Calculated properties

[PET-OMat-S (machine-learned potential)] NbP (space group P-6m2): bulk modulus = 184 GPa [experimental value: NbP (I41md): bulk modulus = 207 GPa (synchrotron XRD in a diamond anvil cell)]
[PET-OMAD-S (machine-learned potential)] InN4Ti3 (space group Pm-3m): bulk modulus = 250 GPa